{"formula": "SnSi5Ge6", "sg": "P-4m2", "case": "+2.25% shear strain between [110] and [001]", "xc": "GLLB-SC", "directional harmonic mean hole mass ⟨1/m_h*⟩⁻¹ [m_0]": 0.131}
{"formula": "B1 PbS", "experiment": "longitudinal speed of sound = 3.75 km/s (298 K), transverse speed of sound = 1910 m/s (NaCl type), Debye temperature = 227 K (200 K, calorimetric)", "xc": "SevenNet-l3i5 (machine-learned potential)", "longitudinal sound speed in the polycrystalline material [km s⁻¹]": 3.430, "transverse elastic wave velocity in the polycrystal [km s⁻¹]": 1.847, "Debye temperature Θ_D from the average sound velocity [K]": 204.4}
{"formula": "Na6BiAs", "sg": "P4/mmm", "xc": "PBEsol", "formation energy [eV atom⁻¹]": -0.36}
{"formula": "ordered AlP0.25As0.75", "sg": "Amm2", "case": "+5.4% shear strain between [001] and [010]", "xc": "LDA", "min. optical phonon freq. at Γ (imag. as negative) [cm⁻¹]": 73.16}
{"formula": "ordered Hf0.5Ti0.5S2", "sg": "P-3m1", "xc": "PBE+D3(BJ)", "V/N [Å3/atom]": 19.9}
{"formula": "Mg6As3Bi", "sg": "R-3m", "case": "-1.5% biaxial strain in the (0001) plane", "xc": "PBE", "electronic density of states near the Fermi level (within about 0.2 eV) [states/eV per atom]": 0.092}
{"formula": "W3MoS4Te4", "sg": "P3m1", "case": "+1% biaxial strain in the (0001) plane", "xc": "rev-vdW-DF2", "lattice parameter along the a axis [Å]": 3.377, "lattice parameter c [Å]": 26.34, "theoretical density [g/cc]": 8.207, "average distance from each atom to its closest neighbor [Å]": 2.563, "shortest Mo–neighbor distance in the first coordination shell [Å]": 2.441, "longest Mo bond length in the first coordination shell [Å]": 2.724}
{"formula": "ordered Mg0.25Zn0.75O", "sg": "P3m1", "case": "+1.6% uniaxial strain along [1-100], other dimensions held", "xc": "WC", "directional harmonic mean hole mass ⟨1/m_h*⟩⁻¹ [m_0]": 0.659}
{"formula": "SnZnSeTe", "sg": "P3m1", "xc": "PBEsol", "V/N [Å3/atom]": 31.2}
{"formula": "SnGeO3", "sg": "R32", "xc": "MACE-MPA-0+D3(BJ) (machine-learned potential)", "V/N [Å3/atom]": 12.6}
{"formula": "Hf2Nb3N5", "sg": "R-3m", "xc": "PW91", "remark": "doubtful", "electronic density of states near the Fermi level (within about 0.2 eV) [states/eV per atom]": 0.395}
{"formula": "Be3CdS3Se", "sg": "R3m", "xc": "PBE+D3", "conduction-band effective mass [m_0]": 0.41}
{"formula": "In2Al3PSb4", "sg": "R3m", "xc": "PET-OMat-S (machine-learned potential)", "compression modulus [GPa]": 46}
{"formula": "CeNiSn", "sg": "P63/mmc", "experiment": "CeNiSn (Pnma): volume = 21.77 Å³/atom (diffraction)", "xc": "MACE-MPA-0 (machine-learned potential)", "V/N [Å3/atom]": 21.8}
{"formula": "ordered Ge0.1875Si0.8125", "sg": "Cm", "case": "-1.6% biaxial strain in the (001) plane", "xc": "PBE", "lattice parameter along the a axis [Å]": 12.74, "cell parameter along the b axis [Å]": 3.847, "lattice parameter c [Å]": 13.64, "theoretical density [g/cc]": 2.936, "average distance from each atom to its closest neighbor [Å]": 2.357, "shortest Ge–neighbor distance in the first coordination shell [Å]": 2.395}
{"formula": "Cs2Rb2Fe3O5", "sg": "P-1", "xc": "PBE+U", "maximum site-projected spin moment [μB]": 3.690}
{"formula": "W2V2Se3Te5", "sg": "P3m1", "case": "spins ferromagnetic", "xc": "PBE", "electronic density of states near the Fermi level (within about 0.4 eV) [states/eV per atom]": 0.347, "spin polarisation near the Fermi level [%]": -20.78, "maximum site-projected spin moment [μB]": 1.154}
{"formula": "K3Co2F9", "sg": "P63/mmc", "xc": "r2SCAN", "maximum site-projected spin moment [μB]": 3.190}
{"formula": "ordered Cd0.25Zn0.75O", "sg": "Amm2", "experiment": "Cd0.25Zn0.75O (alloy, P63mc): band gap = 2.46 eV (film, near-band-edge luminescence)", "xc": "HSE06@PBE", "computed smallest direct gap [eV]": 1.887}
{"formula": "HfSiS", "sg": "P4/nmm", "xc": "MACE-MPA-0 (machine-learned potential)", "min. optical phonon freq. at Γ (imag. as negative) [cm⁻¹]": 95.58}
{"formula": "MgNiCo4O8", "sg": "F-43m", "xc": "PBEsol", "formation energy [eV atom⁻¹]": -1.35}
{"formula": "C15 MgZn2", "sg": "Fd-3m", "case": "-3% biaxial strain in the (001) plane", "xc": "PBEsol", "electronic density of states near the Fermi level (within about 0.2 eV) [states/eV per atom]": 0.248, "average of the two in-plane principal stresses (tension taken as positive) [GPa]": -4.033}
{"formula": "LuMnHg2", "sg": "P4/mmm", "case": "+2% biaxial strain in the (100) plane", "xc": "MACE-MPA-0 (machine-learned potential)", "V/N [Å3/atom]": 21.6}
{"formula": "GeSe", "case": "sheet", "xc": "PBEsol", "average distance from each atom to its closest neighbor [Å]": 2.504, "vertical distance between the top and bottom atoms [Å]": 2.643, "lattice parameter along the a axis [Å]": 3.944, "cell parameter along the b axis [Å]": 4.069, "average distance from the Se site to its 3 nearest neighbors [Å]": 2.613}